Simulation summary

r2SCAN+rVV10 gives orthorhombic Na₄KSb₄ (Immm) a formation energy of -0.41 eV/atom. r2SCAN+rVV10 predicts that cubic CsAu (cesium auride) (Pm3̄m) has a formation energy of -0.32 eV/atom. HSE06 predicts that trigonal ZnMg₂O₃ (P3̄m1) has a formation energy of -2.34 eV/atom. r2SCAN+rVV10 predicts that chalcopyrite CuBTe₂ has a formation energy of 0.10 eV/atom. r2SCAN predicts that tetragonal RhLaSi₃ (I4mm) has a formation energy of -0.86 eV/atom. r2SCAN predicts that orthorhombic CdCa₂P₂ (Cmc2₁) has a formation energy of -1.09 eV/atom. When Sn3Zr5 (P63/mcm) is measured, the formation enthalpy is -569.6 kJ/mol, or -0.7379 eV/atom (direct synthesis calorimetry). r2SCAN+rVV10 gives hexagonal Sn₃Zr₅ (P6₃/mcm) a formation energy of -0.67 eV/atom. r2SCAN gives monoclinic UBa₂O₄Se₂ (C2/m) a formation energy of -2.71 eV/atom. r2SCAN+rVV10 gives monoclinic MgLaAsI₂ (P2/m) a formation energy of -1.39 eV/atom. r2SCAN predicts that rhombohedral Pb₂Mg₄CaGe (R3̄m) has a formation energy of -0.28 eV/atom. Experiment gives MgMoO4 (C2/m) a formation enthalpy of -329.9 kcal/mol, or -2.384 eV/atom (298 K). r2SCAN gives tetragonal MgMoO₄ (magnesium molybdate) (I4₁/amd) a formation energy of -2.40 eV/atom. r2SCAN+D4 gives orthorhombic ScOBr (scandium oxybromide) (Pmmn) a formation energy of -3.08 eV/atom. PBEsol predicts that orthorhombic Cu₂SrO₄ (Ibam) has a formation energy of -1.31 eV/atom. r2SCAN+rVV10 gives trigonal HgSrNa₂Sb₂ (P3m1) a formation energy of -0.65 eV/atom. r2SCAN+rVV10 predicts that monoclinic Zr₂Cd₅Se₄Cl₁₀ (P2) has a formation energy of -1.49 eV/atom. r2SCAN+rVV10 gives Y3ReB7 (Cmcm) a formation energy of -0.68 eV/atom. r2SCAN+rVV10 gives orthorhombic Zn₂Sr₂SbAs₃ (Imm2) a formation energy of -0.82 eV/atom. r2SCAN gives cubic ZnPtGe (F4̄3m) a formation energy of -0.40 eV/atom. r2SCAN+rVV10 predicts that trigonal Cu₄NaS₄ (P3̄m1) has a formation energy of -0.48 eV/atom. r2SCAN gives trigonal Ta₂Cd₂Mg₂O₉ (P3̄c1) a formation energy of -2.63 eV/atom. HSE06 gives trigonal Ta₂SnO₆ (P3̄1m) a formation energy of -2.51 eV/atom. HSE06 predicts that chalcopyrite NaPN₂ has a formation energy of -0.70 eV/atom. PBEsol gives MgZnGa (P4/nmm) a formation energy of -0.12 eV/atom. r2SCAN predicts that Co2Rh2CuB2 (Cmmm) has a formation energy of -0.09 eV/atom.